rev-vdW-DF2 run on SrAgAs (P63/mmc) finished: density = 6.05 g/cm³, energy above competing phases = -71 meV/atom
r2SCAN run on palladium titanium oxide Pd2TiO6 (P21/m, monoclinic) finished: formation energy = -1.37 eV per atom
r²SCAN+rVV10 run on strontium nickel oxide Sr3NiO4 (I4/mmm, tetragonal) finished: formation energy = -2.47 eV per atom
HSE06 run on AlV3O6F2 (C2/m) (remark: without scattering by spins) finished: lattice thermal conductivity along a at 300 K by the Boltzmann equation in HSE06 = 23.33 W/(m K), lattice thermal conductivity along b at 300 K by the Boltzmann equation in HSE06 = 25.25 W/(m K), lattice thermal conductivity along c at 300 K by the Boltzmann equation in HSE06 = 34.44 W/(m K), mean lattice thermal conductivity with one isotope of each element at 300 K by the Boltzmann equation in HSE06 = 25.33 W/(m K), lattice thermal conductivity in its best direction at 300 K by the Boltzmann equation in HSE06 = 34.44 W/(m K)
r²SCAN+U run on CdNiO3 (R-3), (10-14) surface, no spin (remark: may be polar) finished: surface energy = 1.37 J/m²
r2SCAN run on CIn2N4Y7 (P-3m1, trigonal), (10-13) facet finished: surface energy = 1.15 J/m²
r2SCAN run on sodium lanthanum rhodium oxide NaLaRh2O6 (Pmn21, orthorhombic) finished: net magnetic moment = 0.20 μB per atom
PBEsol run on scandium beryllium selenide Sc2Be2Se (P-6m2, hexagonal) finished: density = 3.83 g/cm³, energy above competing phases = 82 meV/atom, states at Fermi level = 0.57 per eV per atom
phonons at Γ and the response to a field (r²SCAN) run on Rb2InAlSn4 intermetallic (P21, monoclinic), temperature: 900, bands: hse06, carriers: electrons, doping: 19 finished: static permittivity, as AMSET was given it = 21.1, polar phonon's effective energy = 7 meV
r2SCAN run on hafnium zirconium oxide HfZr3O8 (P1, triclinic) finished: density = 7.09 g/cm³, energy above competing phases = 18 meV/atom, cohesive energy = 7.59 eV/atom
r²SCAN+rVV10 run on AgAl4K2NaS8 (P212121, orthorhombic), temperature: 300 finished: lattice thermal conductivity along c at 300 K by the Boltzmann equation in r2SCAN = 0.81 W/(m K)
Boltzmann equation in r²SCAN+U run on zinc nickel oxide Zn2Ni11O13 (Immm, orthorhombic) finished: mean width of the phonons, as a share of their frequency, at 300 K by the Boltzmann equation in r2SCAN+U = 1.87 %
HSE06 run on BBe3CuS5 (C2221, orthorhombic) finished: calculated band gap = 3.33 eV
r2SCAN run on Lu2S3 (lutetium sesquisulfide) (R-3c, rhombohedral) finished: calculated band gap = 2.86 eV [expt.: band gap 3.18 eV (corundum)]
r²SCAN+U, with HSE06's ε∞ run on cobalt tin tantalum oxide CoSnTa2O8 (Cmmm, orthorhombic) finished: highest vibration at Γ, with the longitudinal shift = 838 cm⁻¹, static birefringence = 5.54
r2SCAN run on potassium iridium carbide K2IrC2 (P-3m1, trigonal) finished: net magnetic moment = 0.00 μB per atom
HSE06 run on magnesium aluminum tungsten nitride MgAl2WN4 (P63/mmc, hexagonal) finished: calculated band gap = 1.52 eV
r2SCAN run on iron aluminum germanide Fe4Al3Ge (P4/mmm, tetragonal) finished: density = 6.35 g/cm³, energy above competing phases = 127 meV/atom, cohesive energy = 4.24 eV/atom, states at Fermi level = 0.63 per eV per atom
r²SCAN, at 300 K with vibrations run on YAsO4 (P21/c) finished: volume at 300 K with vibrations by r2SCAN = 12.49 Å³ per atom [expt.: YAsO4 (I41/amd): volume 12.40 Å³/atom (diffraction)]
an independent-particle absorption spectrum (r²SCAN, shifted to HSE06's gap) run on I2Sb4SrTe6 (C2221, orthorhombic) finished: long-wave birefringence by independent particles = 0.209, spread of the onset of absorption between polarisations = 0.30 eV, long-wave refractive index by independent particles = 3.63, electronic permittivity by independent particles = 13.17, limiting solar efficiency of a film 50 nm thick = 21.4 %, calculated height of the onset of absorption above the band gap = 0.18 eV
r2SCAN run on Sc2GeS5 (P-1) finished: volume = 21.8 Å³ per atom
r2SCAN run on Mg3BN3 (magnesium boronitride) (P4/mmm, tetragonal) finished: net magnetic moment = 0.00 μB per atom
HSE06 run on aluminum rhenium oxide AlReO4 (C2/m, monoclinic) finished: calculated least direct gap = 1.06 eV
r2SCAN run on barium sulfide BaS9 (P1, triclinic) finished: density = 2.37 g/cm³, energy above competing phases = 40 meV/atom, cohesive energy = 3.34 eV/atom